Calculated properties

According to EAM (force field), tetragonal Ti4CoCu8Al3 [#123] (+1.6% (001) biaxial strain) (remark: doubtful: it relaxed to a cell whose proportions differ from the given one's by over 8%) has a V/N of 14 Å3/atom. At the r2SCAN meta-GGA level, a 2D sheet of Sn3TeSeS4 (remark: doubtful) shows an electron affinity of 5.0 eV. According to Stillinger-Weber (force field), trigonal Cd3Zn5S6Te2 [#156] has a frequency of the lowest Γ-point optical mode (negative values denote imaginary frequencies) of 29.79 cm⁻¹. According to r2SCAN meta-GGA, monoclinic hafnium sesquioxide [#12] (+0.75% strain applied along the [010] axis) has a V/N of 13 Å3/atom. At the LAK level, cubic Cr2Os [#227] shows a density of states within about 0.2 eV of the Fermi energy of 0.722 states/eV per atom. According to DFT (PBEsol), cubic double perovskite barium iron molybdenum oxide has a V/N of 13 Å3/atom. When Ba2FeMoO6 (Fm-3m) is measured, the volume is 13.13 Å³/atom (diffraction). At the r2SCAN meta-GGA level, trigonal TaTi2O6 [#149] shows a V/N of 11 Å3/atom. According to HSE06 hybrid DFT, monoclinic CrInTe4 [#10] (-4.5% axial strain along [010] at fixed cross-section) (remark: doubtful) has an energy relative to the unstrained structure of 17.19 meV per atom. According to PET-OMAD-S (machine-learned potential), cubic Rh4Ni3PtGe4 [#215] (P = 3 GPa) has a V/N of 14 Å3/atom. According to r2SCAN+D3(BJ), orthorhombic AgNCO [#63] (P = 8 GPa) has a largest O–ligand distance in the first coordination shell of 1.240 Å and a volumetric strain of -17.07 %. At the DFT (PBEsol) level, monoclinic Y6C2N [#12] ((010)-plane biaxial strain: +3%, cell clamped out of plane) shows a density of states within about 0.2 eV of the Fermi energy of 0.943 states/eV per atom, an energy relative to the unstrained structure of 18.48 meV per atom and an average in-plane stress (σ_xx + σ_yy)/2 (tensile > 0) of 4.288 GPa. At the SCAN level, V6C3P [R3] (remark: doubtful: it includes the strain energy of another functional's geometry) shows an E_f of -0.5 eV per atom. At the r2SCAN meta-GGA level, tetragonal PdNiSn [#129] shows a V/N of 16 Å3/atom. According to MACE-MPA-0 (machine-learned potential), cubic trimanganese silicide [#225] (+1% strain applied along the [111] axis) has a V/N of 11 Å3/atom. As measured, unstrained Mn3Si (Fm-3m) has a volume of 11.71 Å³/atom (diffraction). According to r2SCAN+rVV10, Mg6GeO8 [Fm-3m] (remark: doubtful) has a harmonic average of the effective mass of holes over crystal directions of 1.227 m₀. At the PET-OMAD-S (machine-learned potential) level, orthorhombic BaZnGa2 [#63] shows a bulk modulus B_0 of 42 GPa.